With LDA, we obtain for a two-dimensional crystal of SnBiSbTe4 [R3m] (number of layers: 2) (remark: doubtful) an E_vac − E_VBM of 5.0 eV.
Calculations on ordered In0.5Ga0.5S [P-6m2] with r2SCAN+D3(BJ) (remark: doubtful: it includes the strain energy of another functional's geometry) yield a formation energy from the elements of -0.8 eV atom⁻¹.
Calculations on the point defect I_{Te} (next to 3 Bi and 3 Y) in YBiTe3 [R3m] (4.76% I doping, +0.8% biaxial strain in the (0001) plane) with optB88-vdW yield a calculated largest gap near E_F of 0.806 eV and a calculated occupied-unoccupied gap of 0.000 eV.
Calculations on ordered Sr1.5Ca0.5Pd2In [P1] with r2SCAN yield a crystal density of 6.331 g/cm^3, a mean NN distance of 2.920 angstrom, an a-axis length of 5.977 angstrom, a unit-cell edge length b of 5.986 angstrom, a lattice constant c of 8.322 angstrom and an average distance between Sr and its 15 nearest neighbours of 3.526 angstrom.
With PBEsol, we obtain for the (11-20) facet of SrFCl [P6_3/mmc] (8.2-Å-thick slab) an EA of 1.5 eV.
Calculations on the point defect Li_{Ni} in L11 NiCu (with 25% lithium) with PW91 (remark: doubtful) yield an electronic density of states near the Fermi level (within about 0.4 eV) of 0.723 states/eV per atom.
With HSE06, we obtain for ScSnGeSbSe3S2 [P3m1] a calculated E_gap of 1.1 eV.
With PET-OMat-S (machine-learned potential), we obtain for the (100) surface of Li2AgSb [Cmcm] (8.1 Å film) a surface energy γ of 0.4 J m⁻².
With SCAN, we obtain for TiSiO4 [Cmmm] a harmonic average of the effective mass of holes over crystal directions of 1.698 m_0.
With revPBE, we obtain for the neutral point defect Te_{Zr} in ZrSnTe [P4/nmm] (24-atom supercell) an electronic density of states near the Fermi level (within about 0.4 eV) of 0.307 states/eV per atom.
Calculations on ordered Al0.75Ga0.25P [P-43m] with PBEsol yield a harmonic average of the effective mass of holes over crystal directions of 0.312 m_0 and a highest zone-center phonon frequency of the computed cell of 433.7 1/cm.
With r2SCAN, we obtain for FeB [Pnma] an electronic density of states near the Fermi level (within about 0.4 eV) of 0.479 states/eV per atom, a DOS spin polarization near E_F of -42.22 % and a maximum local spin moment of 2.185 Bohr magnetons. In experiments on it, the ordered moment is 1.1 μB (for Fe, 4 K, magnetisation).